First-principles data

formula	space group	theory	average volume per atom [Å3/atom]	measured
MgZn2N2	P-3m1	r²SCAN+rVV10	10.8	-
SrLa2Mg3Sb2O12	No. 1	r²SCANh	12.2	-
La2NiZn intermetallic	No. 11	r²SCAN+rVV10	24.7	-
gallium chromium oxide (GaCrO3)	No. 148	HSEsol	9.4	-
Dy2PdCu intermetallic	No. 11	DFT (r2SCAN)	21.6	-
gold gallium telluride (AuGaTe2)	No. 72	DFT (r2SCAN)	30.5	-
In4As3Te	No. 121	DFT (r2SCAN)	31.6	-
Ag6SiO4(SO4)	No. 141	DFT (r2SCAN)	13.6	volume = 13.75 Å³/atom (diffraction)
Y2OS2	No. 14	DFT (r2SCAN)	19.3	volume = 19.20 Å³/atom (293 K, diffraction)
sodium aluminum telluride (NaAlTe2)	No. 122	r²SCAN+rVV10	33.0	-
LaPN2	No. 15	DFT (r2SCAN)	17.5	-
CuGa3P2Se2	Fmm2	DFT (r2SCAN)	21.1	-